First-principles data

* cubic GaP (gallium phosphide) (F-43m), in the GaAs lattice: GGA-PBE Poisson's ratio (Hill average) 0.102, longitudinal speed of sound in a polycrystal 5.214 km/s, transverse speed of sound in a polycrystal 3.472 km/s, elastic Debye temperature 392.0 K [experiment: unstrained GaP (F-43m): Poisson's ratio 0.31 (single crystal), longitudinal speed of sound 6.32 km/s (298 K), transverse speed of sound 3.75 km/s; unstrained GaP (zincblende, F-43m): Debye temperature 460 K (300 K)]
* rock-salt rubidium fluoride (Fm-3m): r²SCAN Poisson's ratio (Hill average) 0.299, longitudinal speed of sound in a polycrystal 3.595 km/s, transverse speed of sound in a polycrystal 1.924 km/s, elastic Debye temperature 227.1 K [experiment: Poisson's ratio 0.299 (rock salt, 295 K, Hill average of single-crystal constants, ultrasonic pulse), longitudinal speed of sound 3.42 km/s (rock salt, polycrystal), transverse speed of sound 1.828 km/s (rock salt, 295 K, Hill average of single-crystal constants, ultrasonic pulse), Debye temperature 216 K (NaCl structure, 298 K, from Debye-Waller factors, X-ray/neutron diffraction or Mossbauer)]
* cubic BaTaO<sub>3</sub> (Pm-3m): GGA-PBEsol Poisson's ratio (Hill average) 0.281, longitudinal speed of sound in a polycrystal 6.078 km/s, transverse speed of sound in a polycrystal 3.354 km/s, elastic Debye temperature 466.0 K
* cubic K<sub>2</sub>PtH<sub>6</sub> (potassium hexahydridoplatinate) (Fm-3m): vdW-DF Poisson's ratio (Hill average) 0.267, longitudinal speed of sound in a polycrystal 3.019 km/s, transverse speed of sound in a polycrystal 1.703 km/s, elastic Debye temperature 225.3 K
* cubic cadmium selenide (F-43m): GGA-PBEsol Poisson's ratio (Hill average) 0.366, longitudinal speed of sound in a polycrystal 3.591 km/s, transverse speed of sound in a polycrystal 1.652 km/s, elastic Debye temperature 182.0 K [experiment: CdSe (P63mc): Poisson's ratio 0.38 (polycrystal, 295 K, from pulse-echo speeds of sound), longitudinal speed of sound 3.68 km/s (polycrystal, 295 K, ultrasonic pulse-echo), transverse speed of sound 1.54 km/s (single crystal, 300 K, piezoelectrically active shear mode), Debye temperature 180 K]
* rock-salt aluminum nitride: optB86b-vdW Poisson's ratio (Hill average) 0.168, longitudinal speed of sound in a polycrystal 11.69 km/s, transverse speed of sound in a polycrystal 7.389 km/s, elastic Debye temperature 1193 K [experiment: AlN (P63mc): Poisson's ratio 0.24 (ceramic, 298 K, hot-pressed), longitudinal speed of sound 10.72 km/s (ceramic, hot pressed, 1% porosity); AlN (wurtzite, P63mc): transverse speed of sound 6333 m/s, Debye temperature 962 K (for T < 300 K)]
* cubic Cs<sub>2</sub>SnBr<sub>6</sub> (cesium hexabromostannate) (Fm-3m), in the Cs<sub>2</sub>SnI<sub>6</sub> lattice: GGA-PBE Poisson's ratio (Hill average) 0.292, longitudinal speed of sound in a polycrystal 1.169 km/s, transverse speed of sound in a polycrystal 0.634 km/s, elastic Debye temperature 58.36 K
* InAlO3 (Pm-3m): GGA-PBEsol Poisson's ratio (Hill average) 0.301, longitudinal speed of sound in a polycrystal 7.049 km/s, transverse speed of sound in a polycrystal 3.759 km/s, elastic Debye temperature 581.4 K
* rock-salt strontium telluride (Fm-3m): GGA-PBEsol Poisson's ratio (Hill average) 0.246, longitudinal speed of sound in a polycrystal 3.622 km/s, transverse speed of sound in a polycrystal 2.103 km/s, elastic Debye temperature 210.4 K
* B2 ruthenium aluminide: GGA-PBEsol Poisson's ratio (Hill average) 0.276, longitudinal speed of sound in a polycrystal 6.797 km/s, transverse speed of sound in a polycrystal 3.778 km/s, elastic Debye temperature 529.3 K [experiment: Poisson's ratio 0.28 (polycrystal, experimental column of Table 8)]
* zinc-blende GaAs (F-43m): GGA-PBEsol Poisson's ratio (Hill average) 0.236, Vickers hardness (empirical estimate) 6.413 GPa, longitudinal speed of sound in a polycrystal 4.880 km/s, transverse speed of sound in a polycrystal 2.867 km/s, elastic Debye temperature 331.5 K [experiment: Poisson's ratio 0.24, microindentation hardness 721 kgf/mm², longitudinal speed of sound 5.2 km/s (cubic), transverse speed of sound 3.35 km/s (300 K), Debye temperature 360 K (300 K)]
* tiemannite (mercury selenide): r²SCAN Poisson's ratio (Hill average) 0.374, longitudinal speed of sound in a polycrystal 2.953 km/s, transverse speed of sound in a polycrystal 1.325 km/s, elastic Debye temperature 143.7 K [experiment: Poisson's ratio 0.361 (isotropic average of measured elastic constants), Debye temperature 151 K (zincblende, from elastic constants, low-temperature limit)]
* zinc-blende titanium carbide (F-43m): WC Poisson's ratio (Hill average) 0.407, longitudinal speed of sound in a polycrystal 7.558 km/s, transverse speed of sound in a polycrystal 2.991 km/s, elastic Debye temperature 430.4 K [experiment: TiC (Fm-3m): Poisson's ratio 0.19, longitudinal speed of sound 10.09 km/s (ceramic, 96% dense, pulse-echo ultrasonic), transverse speed of sound 6.1 km/s (ceramic, 96% dense, pulse-echo ultrasonic), Debye temperature 929 K (300 K)]
* cubic ZrIn<sub>3</sub> (Pm-3m): r2SCAN+rVV10 Poisson's ratio (Hill average) 0.383, longitudinal speed of sound in a polycrystal 3.730 km/s, transverse speed of sound in a polycrystal 1.627 km/s, elastic Debye temperature 194.8 K
* NbN (Fm-3m): PW91 Poisson's ratio (Hill average) 0.324, longitudinal speed of sound in a polycrystal 7.597 km/s, transverse speed of sound in a polycrystal 3.879 km/s, elastic Debye temperature 585.0 K [experiment: Poisson's ratio 0.26 (sound velocity), Debye temperature 363 K (calorimetric, heat capacity); NbN (hexagonal epsilon-NbN, P63/mmc): longitudinal speed of sound 8.77 km/s (ceramic, 300 K, ultrasonic interferometry), transverse speed of sound 4.91 km/s (ceramic, 300 K, ultrasonic interferometry)]
* cubic TlCaF<sub>3</sub> (Pm-3m), in the CsCaF<sub>3</sub> lattice: GGA-PBEsol Poisson's ratio (Hill average) 0.287, longitudinal speed of sound in a polycrystal 3.722 km/s, transverse speed of sound in a polycrystal 2.035 km/s, elastic Debye temperature 256.9 K